Calculated properties

formula & symmetry & system & expt. & theory & result \\
\hline
monoclinic YScIn$_{2}$N$_{4}$ & Cm, #8 & (100) biaxial strain, ε = +2% & - & r2SCAN meta-GGA & energy relative to the unstrained cell 11.86 meV/atom; mean in-plane stress, positive in tension 7.413 GPa \\
cubic MoNi$_{2}$Sn & Fm$\bar{3}$m, #225 & +1.5% biaxial strain parallel to (001), zero out-of-plane strain & - & LDA (VWN) & density of states within about 0.2 eV of the Fermi level 1.307 states/eV per atom; mean Fermi velocity 2.175 10⁵ m/s; spin polarisation near the Fermi level 22.36 %; largest spin moment on one atom 0.450 μB \\
monoclinic Y$_{2}$SnSiO$_{7}$ & Cm, #8 & - & - & r2SCAN+rVV10 & mean electron mass 0.51 m_e \\
ZnScAlO4 & Imma & on the lattice of ZnGaAlO4 & - & r2SCAN meta-GGA & theoretical band gap 4.5 eV \\
cubic perovskite calcium titanium oxide & - & Cmmm symmetry prior to relaxation & - & DFT (PBE) & energy relative to the Cmcm structure 53.07 meV/atom \\
hexagonal LaH$_{2}$F & P6/mmm, #191 & +1.6% [11$\bar{2}$0] uniaxial strain, lateral dimensions fixed & - & DFT-LDA & energy relative to the unstrained cell 1.586 meV/atom; uniaxial stress, positive in tension 1.876 GPa \\
tetragonal LiY$_{2}$Si$_{2}$ & P4/mbm, #127 & - & - & rSCAN & density of states within about 0.2 eV of the Fermi level 0.579 states/eV per atom \\
TaSe$_{2}$ (tantalum(IV) selenide) & - & 2D form, -1% equibiaxial in-plane strain & - & PET-OMat-S (machine-learned potential) & energy relative to the unstrained cell 3.003 meV/atom; mean in-plane stress, positive in tension -1.327 N/m \\
rhombohedral BaLaSn$_{2}$O$_{6}$ & R32, #155 & - & - & DFT (PBE) & density of states within about 0.2 eV of the Fermi level 0.106 states/eV per atom \\
rorisite (CaFCl) & P4/nmm & on the lattice of SrFCl & - & HSE06@PBE & theoretical smallest direct gap 7.210 eV \\
cubic HgCr$_{2}$S$_{4}$ (mercury thiochromite) & Fd$\bar{3}$m, #227 & - & ordered moment = 2.7 μB (for Cr, give or take 0.1, at 1.5 K, by neutron diffraction, on a powder) & DFT-LDA & density of states within about 0.4 eV of the Fermi level 0.246 states/eV per atom; spin polarisation near the Fermi level 81.00 %; largest spin moment on one atom 2.926 μB \\
orthorhombic Mn$_{2}$Fe$_{3}$ & Fmmm, #69 & -3.6% biaxial strain parallel to (001), zero out-of-plane strain & - & MEAM (force field) & energy relative to the unstrained cell 41.76 meV/atom; mean in-plane stress, positive in tension -17.14 GPa \\